Calculated properties

| crystal | symmetry | system | functional | remark | result | expt. |
|---|---|---|---|---|---|---|
| CdSnCl6 | P312 | - | PBEsol | doubtful | harmonic average of the effective mass of holes over crystal directions 1.292 m0 | - |
| Cs4Pb4I3Cl9 | Pm | +3% biaxial strain in the (100) plane | r2SCAN | - | harmonic average of the effective mass of holes over crystal directions 1.934 m0; E_strain 3.713 meV/atom; direction-averaged in-plane stress σ_ip (positive for tension) 0.574 GPa | - |
| Ga3Al2P4As | R3m | - | LAK | - | harmonic average of the effective mass of holes over crystal directions 0.295 m0 | - |
| K2GeBr6 | I4/m | - | HSE06 | doubtful | harmonic average of the effective mass of holes over crystal directions 1.468 m0 | - |
| Sc2Se2Te | Immm | +1% biaxial strain in the (001) plane, other dimensions held | SCAN+rVV10 | - | harmonic average of the effective mass of holes over crystal directions 0.259 m0; E_strain 1.771 meV/atom; direction-averaged in-plane stress σ_ip (positive for tension) 1.354 GPa | - |
| WSe2 | P-6m2 | +3% biaxial strain in the (0001) plane | r²SCAN+rVV10 | - | harmonic average of the effective mass of holes over crystal directions 0.776 m0; E_strain 26.29 meV/atom; direction-averaged in-plane stress σ_ip (positive for tension) 6.337 GPa | WSe2 (2H (Bernal-stacked) bilayer, P63/mmc): hole mass = 0.38 m_e (few layers, 2 layers, scanning SET compressibility) |
| C8H12 | C2/c | at 4 GPa | GLLB-SC | - | harmonic average of the effective mass of holes over crystal directions 4.697 m0 | - |
| Sc3IrO6 | R-3 | -0.5% biaxial strain in the (0001) plane | r2SCAN | - | harmonic average of the effective mass of holes over crystal directions 2.376 m0; E_strain 0.478 meV/atom; direction-averaged in-plane stress σ_ip (positive for tension) -1.089 GPa | - |